DFT results

1. V2CAs MAX phase: BEEF-vdW lattice parameter a 3.112 angstrom, unit-cell parameter c 11.399 angstrom; vs observed: a = 3.113 Å (powder, X-ray diffraction)
2. SbSBr in Pnma: PBE (remark: it relaxed far from the starting structure) volume per atom 31.1 Å3/atom; vs observed: volume = 26.18 Å³/atom (diffraction)
3. chalcopyrite ZnSnP2 in I-42d: PBE+D3 static dielectric constant κ 14.3; vs observed: static permittivity = 10 (chalcopyrite, 300 K)
4. CsSc(SeO3)2 in Pnma: HSE06+D3 lattice parameter a 17.346 angstrom, b lattice parameter 5.595 angstrom, unit-cell parameter c 6.870 angstrom; vs observed: a = 17.48, b = 5.604, c = 6.992 Å (298 K, diffraction, on the paper's own axes)
5. D022 VAl3 in I4/mmm: rVV10 spin moment of vanadium 0.00 Bohr magnetons
6. Ge: AM05 C33 115 GPa, C44 60.9 GPa, C66 60.9 GPa; vs observed: C44 = 68.3 GPa (diamond, 298 K, ultrasound)
7. ThRh3 in Pm-3m: BLYP E_form -0.77 eV/atom; vs observed: formation enthalpy = -321.7 kJ/mol (cubic, 298 K)
8. CoF2 in P42/mnm: r²SCAN+rVV10 (remark: in its own antiferromagnetic order) magnetization M 0.00 Bohr magnetons per atom
9. Pb2NbO2(SeO3)2Cl in P21: rVV10 volume per atom 16.8 Å3/atom; vs observed: volume = 16.40 Å³/atom (293 K, diffraction)
10. W in Im-3m: MS2 speed of sound for longitudinal waves 5.30 km/s, transverse sound speed cT 2.88 km/s, Debye temp. 383 K; vs observed: longitudinal speed of sound = 5410 m/s (polycrystal, drawn), transverse speed of sound = 2.88 km/s, Debye temperature = 384 K (bcc, 0 K, from elastic constants)
11. tetragonal Heusler Rh2FeSn: PBE+D3 spin moment of rhodium 0.39 Bohr magnetons, spin moment of iron 3.11 Bohr magnetons
12. rock salt CdO: HSE06+D3 TO phonon frequency at Γ 274 cm-1; vs observed: zone-centre TO phonon = 270 cm⁻¹ (cubic)
13. ordered In0.5Al0.5P in I-42d: AM05 E_form -0.38 eV/atom
14. CeIn3 in Pm-3m: PBEsol lattice parameter a 4.622 angstrom; vs observed: a = 4.691 Å (diffraction)
15. LaTi2Al20 in Fd-3m: optB88-vdW lattice parameter a 14.775 angstrom; vs observed: a = 14.771 Å (298 K, diffraction)
16. tolbachite (CuCl2): SCAN lattice parameter a 6.919 angstrom, b lattice parameter 3.287 angstrom, unit-cell parameter c 6.766 angstrom, β 119.20 deg; vs observed: a = 6.897, b = 3.296, c = 6.816 Å (monoclinic layered, 293 K, x-ray powder diffraction, on the paper's own axes)
17. rhombohedral SbI3 in R-3, on the r2SCAN+rVV10 structure: HSE06 with spin-orbit coupling theoretical minimum direct band gap 2.26 eV; vs observed: band gap = 2.3 eV
18. Pb2Nb2O3(SeO3)4 in C2/c: HSE06 lattice parameter a 26.674 angstrom, b lattice parameter 7.141 angstrom, unit-cell parameter c 7.751 angstrom, β 94.52 deg
19. MnGa4 in Im-3m: MS2 E_form -0.18 eV/atom
20. otavite (CdCO3) in R-3c: vdW-DF-cx volume per atom 11.5 Å3/atom; vs observed: volume = 11.39 Å³/atom (diffraction)
21. α-As2Te3: PBE lattice parameter a 15.006 angstrom, b lattice parameter 4.070 angstrom, unit-cell parameter c 10.154 angstrom, β 95.67 deg; vs observed: a = 14.4 Å (300 K, on the paper's own axes)
22. cubic Cs2SnBr6: PBE lattice parameter a 11.257 angstrom; vs observed: a = 10.79 Å (J1_1 (K2PtCl6 type), diffraction)
23. RbTiO(PO4) in Pna21: r2SCAN lattice parameter a 12.981 angstrom, b lattice parameter 6.525 angstrom, unit-cell parameter c 10.551 angstrom; vs observed: a = 12.995, b = 6.518, c = 10.582 Å (diffraction, on the paper's own axes)
24. rock salt CrN in Fm-3m: optB88-vdW (remark: without LO-TO splitting) top zone-centre optical mode 537 cm-1; vs observed: CrN (Fm-3m): highest zone-centre phonon = 403 cm⁻¹ (film, 300 K, far-infrared ellipsometry)
25. orthorhombic CaCl2 in Pnnm: r2SCAN lattice parameter a 6.286 angstrom, b lattice parameter 6.490 angstrom, unit-cell parameter c 4.166 angstrom; vs observed: a = 6.24, c = 4.2 Å (on the paper's own axes)
26. TlAsSe2 in P21/c: B3LYP (remark: it relaxed far from the starting structure) theoretical Eg 2.36 eV
27. CoP3 in Im-3: r²SCANh volume per atom 14.1 Å3/atom; vs observed: volume = 14.33 Å³/atom (diffraction)
28. orthorhombic NdGaO3: r2SCAN E_form -2.93 eV/atom
29. AgBiP2S6 in P-1: BLYP (remark: it relaxed far from the starting structure) E_form -0.25 eV/atom
30. MnPSe3 in R-3: SCAN volume per atom 24.2 Å3/atom
31. Cr2(SO4)3 in R-3: r²SCAN+U (remark: in its own antiferromagnetic order) magnetization M 0.00 Bohr magnetons per atom
32. argyrodite-type Ag7AsS6: optB86b-vdW E_form -0.07 eV/atom; vs observed: formation enthalpy = -201.9 kJ/mol (powder, 298 K, EMF with solid electrolyte)